Simulation summary

We ran r2SCANh on Mg2CdV2O8 (space group P21/c) and found that its V/N is 13 Å3/atom. We ran r²SCAN on barium dititanate (BaTi₂O₅) (space group C2) and found that its V/N is 13 Å3/atom. Experimentally, it has a volume of 12.70 Å³/atom (293 K, diffraction). We ran HSEsol on GaZnCd₂Si₂As₅S (space group P1) and found that its V/N is 23 Å3/atom. We ran r2SCAN+rVV10 on emplectite CuBiS₂ and found that its V/N is 22 Å3/atom. When it is measured, the volume is 21.85 Å³/atom (diffraction). When GaZr₇N₈ (gallium zirconium nitride) (space group Fm3̄m) is calculated with r²SCAN, the V/N is 12 Å3/atom. When Re₄Os₂Ir intermetallic (space group Cmcm) is calculated with r²SCAN, the V/N is 14 Å3/atom. When TiZr₆N₆H₂ (space group R3m) is calculated with r²SCAN, the V/N is 11 Å3/atom. When Na4UO5 (space group I4/m) is calculated with r2SCAN+rVV10, the V/N is 13 Å3/atom. We ran optB86b-vdW on Ti₂PTe₂ (space group R3̄m) and found that its V/N is 22 Å3/atom. We ran r²SCAN on RbIrTaO₆ (rubidium iridium tantalum oxide) (space group Imm2) and found that its V/N is 15 Å3/atom. We ran r²SCAN on AgLi₅B₆C₆ (space group R3̄m) and found that its V/N is 8 Å3/atom. When WHf₆O₆N₆ (space group R3̄) is calculated with r²SCAN, the V/N is 12 Å3/atom.